Computed values

Within HSE, monoclinic LiCa₃ErO₅ in Cc (remark: 4f levels left out) is found to have a calculated smallest direct band-gap energy Eg,dir of 5.73 eV.
monoclinic LaTaO₄ in P2/c was studied in HSE, where its calculated smallest direct band-gap energy Eg,dir equals 5.81 eV.
As measured, Na2PdC2 (P-3m1) has a smallest direct gap of 2.09 eV (powder, diffuse reflectance). Within HSE, trigonal Na₂PdC₂ in P3̄m1 is found to have a calculated smallest direct band-gap energy Eg,dir of 1.72 eV and a calculated Eg (with SOC) of 1.45 eV.
hexagonal Cs₅AgP₂ in P6₃/mmc was studied in HSE, where its calculated smallest direct band-gap energy Eg,dir equals 1.30 eV and its calculated Eg (with SOC) equals 0.88 eV.
rhombohedral Th₃W₄N₁₂ in R3 was studied in r²SCAN, where its calculated smallest direct band-gap energy Eg,dir equals 1.68 eV.
Within HSE, tetragonal GaVO₄ in P4₂/nmc is found to have a calculated smallest direct band-gap energy Eg,dir of 4.21 eV.
Within HSE, monoclinic Tl₉GaTi₃O₁₂ in Pm is found to have a calculated smallest direct band-gap energy Eg,dir of 2.71 eV and a calculated Eg (with SOC) of 2.28 eV.
Within r²SCANh, rhombohedral Sr₃Bi₂Al₂O₃ in R32 is found to have a calculated smallest direct band-gap energy Eg,dir of 2.27 eV, a calculated Eg (with SOC) of 1.79 eV, a density of 5.32 g/cm3 and an energy relative to competing phases of 26 meV per atom.
Within r²SCAN+rVV10, orthorhombic BaLaBiBeS₅ in P2₁2₁2₁ is found to have a calculated smallest direct band-gap energy Eg,dir of 2.42 eV.
monoclinic CuBe₂GaTe₄ in Pc was studied in HSE06+D3, where its calculated smallest direct band-gap energy Eg,dir equals 1.94 eV, its calculated Eg (with SOC) equals 1.34 eV, its density equals 5.83 g/cm3 and its energy relative to competing phases equals 15 meV per atom.
tetragonal Cs₂Li₅SbTe₂ in I4/mmm was studied in HSE06+D3, where its calculated smallest direct band-gap energy Eg,dir equals 2.01 eV, its calculated Eg (with SOC) equals 1.78 eV, its density equals 4.46 g/cm3 and its energy relative to competing phases equals 28 meV per atom.
rhombohedral CsYS₂ in R3̄m was studied in HSE, where its calculated smallest direct band-gap energy Eg,dir equals 3.69 eV and its calculated Eg (with SOC) equals 3.02 eV.
Within HSE, tetragonal NaTh₂O₂Te₂Cl in I4/mmm is found to have a calculated smallest direct band-gap energy Eg,dir of 1.54 eV and a calculated Eg (with SOC) of 1.19 eV.
LiZn2InTe4 in I-42m was studied in HSE, where its calculated smallest direct band-gap energy Eg,dir equals 2.26 eV and its calculated Eg (with SOC) equals 1.95 eV.
Within HSE, CaCu2(BO3)2 in I-42m is found to have a calculated smallest direct band-gap energy Eg,dir of 4.03 eV.
Si3S5 in P-1 was studied in HSE, where its calculated smallest direct band-gap energy Eg,dir equals 2.97 eV.
Within HSE06+D3, cubic CsNa₂Sb in Fm3̄m is found to have a calculated smallest direct band-gap energy Eg,dir of 1.72 eV, a calculated Eg (with SOC) of 1.04 eV, a density of 4.22 g/cm3 and an energy relative to competing phases of 27 meV per atom.
Within HSE, trigonal BaSr₂Mg₂Cu₂P₄ in P3̄m1 is found to have a calculated smallest direct band-gap energy Eg,dir of 1.53 eV, a calculated Eg (with SOC) of 0.68 eV, a density of 4.09 g/cm3 and an energy relative to competing phases of 12 meV per atom.
In the lab, GaSe (P63/mmc) shows a smallest direct gap of 1.97 eV (powder, diffuse reflectance) and a band gap of 1.92 eV (powder, diffuse reflectance). 2H β-GaSe was studied in HSE, where its calculated smallest direct band-gap energy Eg,dir equals 1.67 eV and its calculated Eg (with SOC) equals 1.65 eV.
monoclinic ordered BaGe₁.₅Si₀.₅O₅ in C2/m was studied in HSE, where its calculated smallest direct band-gap energy Eg,dir equals 4.25 eV, its density equals 5.85 g/cm3 and its energy relative to competing phases equals 82 meV per atom.
Within HSE, rhombohedral Ba₂SrTi₂O₇ in R3̄m is found to have a calculated smallest direct band-gap energy Eg,dir of 5.16 eV and a calculated Eg (with SOC) of 5.13 eV.
rhombohedral NaFe(CO₃)(SeO₃) in R3 was studied in r²SCAN+U, where its calculated smallest direct band-gap energy Eg,dir equals 2.33 eV.
Within HSE, trigonal Be₃AlN₃ in P3̄1m is found to have a calculated smallest direct band-gap energy Eg,dir of 5.55 eV.
Within HSE, monoclinic SrLaPrCo₂ThO₈ in Cm (remark: 4f levels left out) is found to have a calculated smallest direct band-gap energy Eg,dir of 3.50 eV.